Computed values

* Fe2Co2Pd (space group R3m): MACE-MPA-0 (machine-learned potential) lowest optical-branch frequency at the BZ center (negative for an imaginary mode) 66.31 cm⁻¹
* MnTe2 (space group Pa-3): DFT (PBEsol) average volume per atom 21 Å³/atom
* BiSbSeTe$_{2}$, nanosheet: DFT (PBEsol) (remark: doubtful) hole conductivity effective mass (directional harmonic mean) 0.239 m_e
* rock-salt rubidium chloride: HSE06@PBE computed E$_{gap}$ 6.2 eV; vs lab value: band gap 8.5 eV